Calculated properties

formula, space group, system, functional, remark, volume per atom [Å3/atom], observed
Ag2ZnBr4, I-4, -, optB88-vdW, -, 29, -
WMoTiC3, P-6, -, HISS, -, 10, -
TlSbF4, C2, -, DFT (PBEsol), doubtful: it relaxed to a cell whose proportions differ from the given one's by over 8%, 19, TlSbF4 (P21/c): volume = 18.04 Å³/atom (diffraction)
Ca6HfSe7S, I4mm, -, r2SCAN meta-GGA, -, 27, -
wurtzite gallium nitride, -, -1% biaxial strain in the (10-10) plane, Tersoff (force field), -, 11, unstrained GaN (P63mc): volume = 11.52 Å³/atom (diffraction)
CaCuAl, P-62m, -, PET-MAD-S 1.6 (machine-learned potential), -, 20, -
Bi2S2Te, C2/m, -0.75% uniaxial strain along [100], rev-vdW-DF2, -, 29, -
InAl3N2As2, P3m1, -, PET-MAD-S 1.6 (machine-learned potential), -, 17, -
Mg2Cd3Te5, I-4m2, +1.6% uniaxial strain along [100], WC, -, 34, -
WPd3, I4/mmm, at 10 GPa, r2SCAN+D3(BJ)-ATM, -, 14, -
RuIr3, P-6m2, -, SevenNet-0 (machine-learned potential), -, 14, -
MgHfIrZn, F-43m, -, HSE06 hybrid DFT, -, 17, -